Computed values

Compound; Symmetry; Theory; Remark; Result; experimental value
Sr6LaCuNi4Te4O24; P-1, triclinic; r²SCAN+U; -; "maximum on-site magnetic moment 1.71 Bohr magnetons; saturation magnetization 0.00 T; E(lowest non-FM order) − E(FM) -18 meV per magnetic atom"; -
LaScGe; Pnma, orthorhombic; r2SCAN meta-GGA; -; "maximum on-site magnetic moment 0.54 Bohr magnetons; saturation magnetization 0.28 T; Fermi-level spin polarization magnitude 18 %; E(lowest non-FM order) − E(FM) 26 meV per magnetic atom"; -
Nb2FeAl3; P4332, cubic; r2SCAN meta-GGA; -; "maximum on-site magnetic moment 2.19 Bohr magnetons; saturation magnetization 0.00 T; Fermi-level spin polarization magnitude 0.00 %; E(lowest non-FM order) − E(FM) -18 meV per magnetic atom"; -
Sc3Zr7C9; P1, triclinic; r2SCAN meta-GGA; -; "maximum on-site magnetic moment 0.04 Bohr magnetons; saturation magnetization 0.04 T; Fermi-level spin polarization magnitude 7 %"; -
MgHg2Cd8TcS12; P1, triclinic; r²SCAN+rVV10; -; "maximum on-site magnetic moment 3.21 Bohr magnetons; saturation magnetization 0.00 T; E(lowest non-FM order) − E(FM) -4 meV per magnetic atom"; -
VFeCo2; P4/mmm, tetragonal; r2SCAN meta-GGA; -; "maximum on-site magnetic moment 2.47 Bohr magnetons; saturation magnetization 0.74 T; Fermi-level spin polarization magnitude 93 %"; -
Ti2WO6; P-31m, trigonal; r²SCAN+U; -; "maximum on-site magnetic moment 0.94 Bohr magnetons; saturation magnetization 0.24 T; E(lowest non-FM order) − E(FM) 2 meV per magnetic atom"; -
Mn2Ni3Ga; C2/m; r2SCAN meta-GGA; -; "maximum on-site magnetic moment 3.74 Bohr magnetons; saturation magnetization 1.51 T; Fermi-level spin polarization magnitude 9 %; E(lowest non-FM order) − E(FM) 25 meV per magnetic atom"; -
Mn9Au2Al5; P4mm, tetragonal; r2SCAN meta-GGA; -; "maximum on-site magnetic moment 3.89 Bohr magnetons; saturation magnetization 0.50 T; Fermi-level spin polarization magnitude 2 %; E(lowest non-FM order) − E(FM) -66 meV per magnetic atom"; -
Pt2FeAl; I4/mmm; r2SCAN meta-GGA; -; "maximum on-site magnetic moment 3.29 Bohr magnetons; saturation magnetization 0.00 T; Fermi-level spin polarization magnitude 0.00 %; E(lowest non-FM order) − E(FM) -60 meV per magnetic atom"; -
BaY4Ga5; Pmma, orthorhombic; r²SCAN+rVV10; the magnetic order is undecided; "maximum on-site magnetic moment 0.10 Bohr magnetons; saturation magnetization 0.03 T; Fermi-level spin polarization magnitude 29 %"; -
WPd2; I4/mmm, tetragonal; r2SCAN meta-GGA; -; "maximum on-site magnetic moment 0.45 Bohr magnetons; saturation magnetization 0.00 T; Fermi-level spin polarization magnitude 0.00 %; E(lowest non-FM order) − E(FM) -21 meV per magnetic atom"; -
Ti2VN3; C2/m; revTPSS; -; "maximum on-site magnetic moment 0.89 Bohr magnetons; saturation magnetization 0.00 T; Fermi-level spin polarization magnitude 0.00 %; E(lowest non-FM order) − E(FM) -25 meV per magnetic atom"; -
LiCo2Ge; Fm-3m, cubic; r2SCAN meta-GGA; -; "maximum on-site magnetic moment 0.60 Bohr magnetons; saturation magnetization 0.00 T; Fermi-level spin polarization magnitude 0.00 %; E(lowest non-FM order) − E(FM) -6 meV per magnetic atom"; -
TiNb3S6; Pm, monoclinic; r²SCAN+rVV10; the magnetic order is undecided; "maximum on-site magnetic moment 0.21 Bohr magnetons; saturation magnetization 0.00 T; Fermi-level spin polarization magnitude 0.00 %; E(lowest non-FM order) − E(FM) -1 meV per magnetic atom"; -
Fe7Ni2; P-3m1, trigonal; r2SCAN meta-GGA; -; "maximum on-site magnetic moment 3.02 Bohr magnetons; saturation magnetization 2.38 T; Fermi-level spin polarization magnitude 52 %; E(lowest non-FM order) − E(FM) 119 meV per magnetic atom"; -
Li7SrCo10Al12; P4/nmm; r2SCAN meta-GGA; the magnetic order is undecided; "maximum on-site magnetic moment 0.74 Bohr magnetons; saturation magnetization 0.07 T; Fermi-level spin polarization magnitude 6 %"; -
Mn5GeB2; I4/mcm, tetragonal; revTPSS; -; "maximum on-site magnetic moment 1.86 Bohr magnetons; saturation magnetization 1.24 T; Fermi-level spin polarization magnitude 33 %; E(lowest non-FM order) − E(FM) 65 meV per magnetic atom"; -
hexagonal dicobalt germanide; -; r2SCAN meta-GGA; -; "maximum on-site magnetic moment 1.57 Bohr magnetons; saturation magnetization 0.00 T; Fermi-level spin polarization magnitude 0.00 %; E(lowest non-FM order) − E(FM) -16 meV per magnetic atom"; -
zinc-blende MnSe; F-43m; r²SCAN+rVV10; -; "maximum on-site magnetic moment 4.23 Bohr magnetons; saturation magnetization 0.00 T; E(lowest non-FM order) − E(FM) -149 meV per magnetic atom"; -
iron fluorosulfate (Fe(SO4)F); P4/n, tetragonal; r2SCAN meta-GGA; -; "maximum on-site magnetic moment 3.97 Bohr magnetons; saturation magnetization 0.00 T; E(lowest non-FM order) − E(FM) -90 meV per magnetic atom"; Fe(SO4)F (C2/c): ordered moment 4.32 μB (for Fe, 2 K, neutron powder diffraction)
NiAl3V4O16; P1; r²SCAN+U; the magnetic order is undecided; "maximum on-site magnetic moment 1.01 Bohr magnetons; saturation magnetization 0.01 T; E(lowest non-FM order) − E(FM) 0.0 meV per magnetic atom"; -
triclinic Mn4Al11; -; r2SCAN meta-GGA; -; "maximum on-site magnetic moment 2.62 Bohr magnetons; saturation magnetization 0.12 T; Fermi-level spin polarization magnitude 9 %"; -
Na2AcNiAl21O35; P-1; r2SCAN meta-GGA; -; "maximum on-site magnetic moment 1.63 Bohr magnetons; saturation magnetization 0.00 T; E(lowest non-FM order) − E(FM) -2 meV per magnetic atom"; -
gamma′-tetracobalt nitride; -; r2SCAN meta-GGA; -; "maximum on-site magnetic moment 2.15 Bohr magnetons; saturation magnetization 1.58 T; Fermi-level spin polarization magnitude 78 %; E(lowest non-FM order) − E(FM) 120 meV per magnetic atom"; Co4N (Pm-3m): ordered moment 1.75 μB (film, for Co, 17 K, polarised neutron reflectivity at 0.5 T)
LiPb4GdTh6Cl36; P3, trigonal; r²SCAN+rVV10; the magnetic order is undecided; "maximum on-site magnetic moment 6.95 Bohr magnetons; saturation magnetization 0.06 T; E(lowest non-FM order) − E(FM) 0.0 meV per magnetic atom"; -
TiGa23Al8Sb32; Cmm2, orthorhombic; r²SCAN+rVV10; the magnetic order is undecided; "maximum on-site magnetic moment 0.86 Bohr magnetons; saturation magnetization 0.01 T; E(lowest non-FM order) − E(FM) 0.0 meV per magnetic atom"; -
SrLaMnAlO6; P4/nmm, tetragonal; r²SCAN+rVV10; -; "maximum on-site magnetic moment 2.40 Bohr magnetons; saturation magnetization 0.00 T; E(lowest non-FM order) − E(FM) -17 meV per magnetic atom"; -
VCoP; Pnma, orthorhombic; r2SCAN meta-GGA; -; "maximum on-site magnetic moment 1.23 Bohr magnetons; saturation magnetization 0.00 T; Fermi-level spin polarization magnitude 0.00 %; E(lowest non-FM order) − E(FM) -33 meV per magnetic atom"; -
LiCa5V3O9; P1, triclinic; HSE06 hybrid DFT; -; "maximum on-site magnetic moment 2.18 Bohr magnetons; saturation magnetization 0.11 T; E(lowest non-FM order) − E(FM) -47 meV per magnetic atom"; -
Ti2TaO3; P-62m, hexagonal; r2SCAN meta-GGA; the magnetic order is undecided; "maximum on-site magnetic moment 0.18 Bohr magnetons; saturation magnetization 0.00 T; Fermi-level spin polarization magnitude 0.00 %; E(lowest non-FM order) − E(FM) 0.0 meV per magnetic atom"; -
Cs2Li2CoO4; P-1, triclinic; r²SCAN+U; -; "maximum on-site magnetic moment 2.95 Bohr magnetons; saturation magnetization 0.00 T; E(lowest non-FM order) − E(FM) -6 meV per magnetic atom"; -